First-principles data

## AlGaN2 in P3m1, no. 156
HSE06 results
volume per atom: 10.9 Å^3/atom

## CuAl5Se8 in F-43m, no. 216
r2SCAN results
volume per atom: 20.9 Å^3/atom

## Ga5AlP2Sb4 in C2, no. 5, -0.8% (001) biaxial strain
PBEsol results
volume per atom: 25.2 Å^3/atom

## Mg6NiGa2 in P-62m
LDA results
volume per atom: 18.4 Å^3/atom

## CoPtCu5 in R3m, no. 160, -1.2% (0001) biaxial strain
SevenNet-l3i5 (machine-learned potential) results
volume per atom: 12.4 Å^3/atom

## SrCu2O2 in I41/amd, +1.5% uniaxial strain along [110]
r2SCAN results
volume per atom: 14.7 Å^3/atom

## Ti2Fe2Ir2SnAl in P-4m2, no. 115
HISS results
remark: doubtful: the cells may be in different spin or electronic states, so their differences needn't come from the stated change
volume per atom: 14.0 Å^3/atom

## ZnCd5S2Te4 in P3m1, no. 156
PET-OMat-S (machine-learned potential) results
volume per atom: 31.6 Å^3/atom

## Sn3Ge12Pb in P3m1, no. 156
PET-OMat-S (machine-learned potential) results
volume per atom: 27.5 Å^3/atom

## Ba2BiTaO6 in C2/m, -4.5% uniaxial strain along [010]
HSE06 results
volume per atom: 15.4 Å^3/atom

## Al5GaN5As in P1, no. 1, -2.4% (001) biaxial strain
PBEsol results
volume per atom: 11.8 Å^3/atom

## Mg2SnZn2Te5 in I-4m2, no. 119
PET-MAD-S 1.6 (machine-learned potential) results
volume per atom: 33.7 Å^3/atom

## Rb2TiBr5 in P4/mmm, no. 123
r2SCAN results
volume per atom: 36.5 Å^3/atom

## CsSiN in P4/nmm, no. 129
r2SCAN-L results
volume per atom: 32.5 Å^3/atom

## FeOCl in P2/c, no. 13
BEEF-vdW results
volume per atom: 17.4 Å^3/atom
expt.: FeOCl (Pmmn): volume = 16.47 Å³/atom (diffraction)

## WSe2 in P-6m2, +1.5% biaxial strain in the (0001) plane
r2SCAN+rVV10 results
volume per atom: 21.8 Å^3/atom
expt.: unstrained WSe2 (P63/mmc): volume = 20.26 Å³/atom (diffraction)

## Pt3Al in Pm-3m, no. 221, -1.6% (110) biaxial strain
HSE06 results
volume per atom: 14.4 Å^3/atom

## LiNi2As2 in I4/mmm, no. 139
PBEsol results
volume per atom: 15.0 Å^3/atom

## NiAl3 in Pmmm, no. 47, +0.8% (001) biaxial strain
SCAN results
volume per atom: 13.7 Å^3/atom

## Co3Ni2Si5 in P4/mmm
r2SCAN+rVV10 results
volume per atom: 10.6 Å^3/atom

## Hf2N2BrI in Pmm2, no. 25
rev-vdW-DF2 results
volume per atom: 22.4 Å^3/atom

## InSbTe2 in C2/m, no. 12
MS-PBEl results
volume per atom: 37.9 Å^3/atom

## orthorhombic SnSe in Pnma, no. 62
r2SCAN+rVV10 results
volume per atom: 27.4 Å^3/atom
expt.: SnSe (Fm-3m): volume = 27.27 Å³/atom (diffraction)

## Ag2CuInS4 in I-42m, no. 121, -0.8% (001) biaxial strain
r2SCAN results
volume per atom: 21.8 Å^3/atom